DFT results

## monoclinic ZrO2 [P21/c]
HSE results
cell parameter a: 5.153 Å
b-axis lattice constant: 5.202 Å
cell parameter along the c axis: 5.324 Å
crystal density: 5.816 g/cm3
average nearest-neighbor distance: 2.083 Å
conventional unit cell angle β: 99.55 degrees
experiment: a = 5.147, b = 5.205, c = 5.319 Å (powder XRD, on the paper's own axes), density 5.7 g/cm³ (monoclinic)

## orthorhombic Ti$_{3}$TaCo$_{4}$Al$_{4}$ [Pmm2], +0.5% (001) biaxial strain
r²SCAN results
cell parameter a: 3.685 Å
b-axis lattice constant: 3.747 Å
cell parameter along the c axis: 11.89 Å
crystal density: 6.756 g/cm3
average nearest-neighbor distance: 2.620 Å
minimum first-shell distance around Ta: 2.617 Å